Simulation summary

Q: What does AMSET in r²SCAN with spin-orbit coupling give for CsZnAs (P6₃/mmc) (temperature: 300, carriers: electrons, doping: 19)?
A: The electron mobility at 300 K (AMSET) is 65 cm²/Vs and the AMSET thermopower at n = 10¹⁹ cm⁻³ and T = 300 K is -285 uV/K.

Q: What does r²SCAN+rVV10 give for PbPt₂I₆ (P-1)?
A: The atomic volume is 36.2 A^3/atom.

Q: What does DFT-PBE give for CsMnBr3 (P63/mmc)?
A: The formation energy is -1.25 eV atom⁻¹.

Q: What does DFT-r2SCAN give for Y2OsC2 (Pnma)?
A: The theoretical density is 8.04 g/cm^3, the formation energy with respect to competing phases is -38 meV atom⁻¹, the cohesive energy is 6.81 eV atom⁻¹ and the density of states at the Fermi energy is 0.49 per eV per atom.

Task: estimate the r²SCAN+rVV10 result for Cs₆GaSb₃ (P2₁/m).
Answer: bulk modulus B_0 15 GPa

Task: estimate the r²SCAN+rVV10 result for Mg₂HfO₄ (Imma).
Answer: theoretical density 5.95 g/cm^3, formation energy with respect to competing phases 80 meV atom⁻¹ and cohesive energy 6.41 eV atom⁻¹

Q: What does DFT-r2SCAN give for TlMn₂ScSe₄ (P-3m1)?
A: The formation energy is -1.18 eV atom⁻¹.

Task: estimate the r²SCAN+rVV10 result for Sn₂SbS₂I₃ (Cmc2₁).
Answer: theoretical density 5.17 g/cm^3, formation energy with respect to competing phases 55 meV atom⁻¹ and cohesive energy 2.95 eV atom⁻¹
Experiment gives Sn2SbS2I3 (orthorhombic, Cmcm) a density of 5.44 g/cm³ (X-ray density).

Task: estimate the r²SCAN+U result for MnTcI₂Br₄ (P1) (remark: the magnetic order is undecided).
Answer: magnetic moment 0.00 μ_B/atom

Task: estimate the r²SCAN+U result for CeInPaO₆ (Cmcm).
Answer: atomic volume 12.8 A^3/atom

Q: What does r²SCANh give for LiAlO2 (I41/amd)?
A: The calculated E_g (direct) is 8.43 eV, the theoretical density is 3.56 g/cm^3 and the formation energy with respect to competing phases is 31 meV atom⁻¹.
In the lab, LiAlO2 (I41/amd) shows a density of 3.51 g/cm³ (δ).

Task: estimate the GW (G0W0@r²SCAN) result for ZnSc₂Se₄ spinel.
Answer: calculated band gap 1.54 eV
In experiments on it, the band gap is 1.33 eV (powder, band-to-band photoluminescence peak).

Task: estimate the vdW-DF-cx result for 2H-NbSe2 (P63/mmc).
Answer: formation energy -0.87 eV atom⁻¹

Task: estimate the HSEsol result for Ra₂SbCl (Fm-3m).
Answer: calculated band gap 1.74 eV

Task: estimate the r²SCAN+rVV10 result for half-Heusler MnPdSb.
Answer: theoretical density 7.97 g/cm^3, formation energy with respect to competing phases -55 meV atom⁻¹, cohesive energy 4.04 eV atom⁻¹ and density of states at the Fermi energy 0.29 per eV per atom

Q: What does DFT-r2SCAN give for MnS (P4/nmm)?
A: The theoretical density is 3.44 g/cm^3, the formation energy with respect to competing phases is 92 meV atom⁻¹ and the cohesive energy is 4.12 eV atom⁻¹.
In the lab, MnS (Fm-3m) shows a cohesive energy of 773 kJ/mol (heats of formation). In the lab, MnS (α, Fm-3m) shows a density of 3.99 g/cm³ (pycnometry).